Formula & Symmetry & Case & Method & Remark & Result & observed \\
\hline
In$_3$Ga$_2$Al$_3$P$_8$ & Cm, monoclinic & substitutional Cd on the In site (site 2 of 3), 1 in 6 & r2SCAN & - & lattice constant a 26.15 Å; lattice constant b 3.943 Å; lattice constant c 6.927 Å; mean distance from the doped site to its 4 nearest neighbours 2.517 Å; change in volume per atom -0.260 % & - \\
tetragonal YSi$_2$ & - & substitutional Ag on the Y site, 1 in 18 & r2SCAN & - & lattice constant a 3.989 Å; lattice constant c 14.45 Å; mean distance from the doped site to its 12 nearest neighbours 3.054 Å; change in volume per atom -0.132 % & - \\
RuBi$_2$O$_6$ & C2/m, monoclinic & - & r2SCAN & - & lattice constant a 15.90 Å; lattice constant b 3.783 Å; lattice constant c 8.046 Å & - \\
Ba$_3$SrNb$_2$O$_9$ & P$\bar{3}$m1, trigonal & substitutional Y on the Ba site (12-fold site), 1 in 9 & r2SCAN & - & lattice constant a 5.952 Å; lattice constant c 7.459 Å; mean distance from the doped site to its 12 nearest neighbours 2.793 Å; change in volume per atom -2.651 % & - \\
Y$_3$Cu$_2$Ga$_7$ & C2/m, monoclinic & substitutional Si on the Ga site (7-fold site), 1 in 21 & r2SCAN & - & lattice constant a 9.371 Å; lattice constant b 5.409 Å; lattice constant c 8.913 Å; mean distance from the doped site to its 7 nearest neighbours 2.641 Å; change in volume per atom -0.456 % & - \\
Co$_6$Pd & P$\bar{3}$m1, trigonal & substitutional Pt on the Co site (site 2 of 6), 2.08% Pt & PBEsol & - & lattice constant a 2.528 Å; lattice constant c 28.35 Å; mean distance from the doped site to its 12 nearest neighbours 2.566 Å; change in volume per atom 0.848 % & - \\
SnZrNb2S8 & P3m1 & - & r2SCAN+D3(BJ) & - & lattice constant a 3.525 Å; lattice constant c 23.50 Å & - \\
Mg$_3$RuZn$_8$ & P3m1, trigonal & substitutional Cu on the Mg site (next to 1 Mg, 3 Ru and 12 Zn), 1 in 9 & r2SCAN & - & lattice constant a 5.036 Å; lattice constant c 8.087 Å; mean distance from the doped site to its 16 nearest neighbours 2.917 Å; change in volume per atom -1.035 % & - \\
TaSiC$_2$ & Cm, monoclinic & - & r2SCAN & - & lattice constant a 11.04 Å; lattice constant b 3.251 Å; lattice constant c 6.149 Å & - \\
CaYPt$_2$ & P4/mmm, tetragonal & - & r2SCAN & - & lattice constant a 3.469 Å; lattice constant c 7.020 Å; density 10.21 g/cm³; mean distance to the nearest neighbour 2.983 Å; shortest distance between two atoms 2.948 Å & - \\
baddeleyite (ZrO$_2$) & - & substitutional Ru on the Zr site, 1 in 8 & HSE06 & - & lattice constant a 5.131 Å; lattice constant b 5.140 Å; lattice constant c 5.337 Å; mean distance from the doped site to its 7 nearest neighbours 2.142 Å; change in volume per atom -0.966 % & - \\
Si$_6$C$_5$Ge & Pm, monoclinic & substitutional P on the C site (site 5 of 5), 20% P & r2SCAN & - & lattice constant a 5.864 Å; lattice constant b 3.290 Å; lattice constant c 8.041 Å; mean distance from the doped site to its 4 nearest neighbours 2.228 Å; change in volume per atom 10.13 % & - \\
HfCo$_2$ & Fd$\bar{3}$m, cubic & substitutional Fe on the Co site, 1 in 16 & PBEsol & - & lattice constant a 6.765 Å; mean distance from the doped site to its 6 nearest neighbours 2.378 Å; change in volume per atom 0.348 % & - \\
SrB$_2$PtO$_6$ & R$\bar{3}$, rhombohedral & substitutional Co on the B site, 1 in 8 & HSE06 & doubtful: two programs disagree under PBEsol & lattice constant a 4.890 Å; lattice constant c 16.88 Å; mean distance from the doped site to its 3 nearest neighbours 1.824 Å; change in volume per atom 1.658 % & - \\
Sr$_2$IrAuC & P4/mmm, tetragonal & substitutional K on the Sr site, 1 in 12 & r2SCAN & - & lattice constant a 5.512 Å; lattice constant c 3.830 Å; mean distance from the doped site to its 2 nearest neighbours 2.853 Å; change in volume per atom 0.738 % & - \\
Co$_3$Pt$_2$Cu$_3$ & Pmmm, orthorhombic & - & r2SCAN & - & lattice constant a 3.759 Å; lattice constant b 3.766 Å; lattice constant c 7.107 Å & - \\
Ruddlesden-Popper K$_3$Zn$_2$F$_7$ & - & substitutional Ca on the K site (12-fold site), 1 in 6 & r2SCAN & - & lattice constant a 4.069 Å; lattice constant c 21.52 Å; change in volume per atom 2.748 % & - \\
CsKPdH$_4$ & I$\bar{4}$m2, tetragonal & substitutional Sr on the Cs site, 1 in 4 & r2SCAN & - & lattice constant a 5.964 Å; lattice constant c 8.103 Å; mean distance from the doped site to its 8 nearest neighbours 2.633 Å; change in volume per atom -7.067 % & - \\
TiS & P63/mmc & F substituting for S, 1 in 18 & r2SCAN & - & lattice constant a 3.252 Å; lattice constant c 6.469 Å; change in volume per atom -0.091 % & - \\
zinc blende ZnS & F$\bar{4}$3m, cubic & substitutional W on the Zn site, 1 in 16 & r2SCAN & - & lattice constant a 5.396 Å; mean distance from the doped site to its 4 nearest neighbours 2.332 Å; change in volume per atom 0.631 % & - \\
orthorhombic Ca$_3$Mn$_2$O$_7$ & Cmc2$_1$, orthorhombic & - & r2SCAN & not the ground state & lattice constant a 19.31 Å; lattice constant b 5.240 Å; lattice constant c 5.248 Å & a = 19.418, b = 5.242, c = 5.235 Å (298 K, diffraction, on the paper's own axes) \\
InAlSb$_2$ & R3m, rhombohedral & under -1% of biaxial strain in the (0001) plane ({111} on the underlying cubic axes) & PBEsol & - & lattice constant a 4.440 Å; lattice constant c 22.08 Å & - \\
LiMgH$_3$ & R$\bar{3}$, rhombohedral & substitutional Cd on the Li site, 1 in 8 & r2SCAN & - & lattice constant a 5.035 Å; lattice constant c 13.45 Å; mean distance from the doped site to its 6 nearest neighbours 2.239 Å; change in volume per atom 3.663 % & - \\
CaLa$_2$Pt$_2$ & P4/mbm, tetragonal & - & r2SCAN & - & lattice constant a 8.040 Å; lattice constant c 4.107 Å; density 8.858 g/cm³; mean distance to the nearest neighbour 3.081 Å; shortest distance between two atoms 3.074 Å & - \\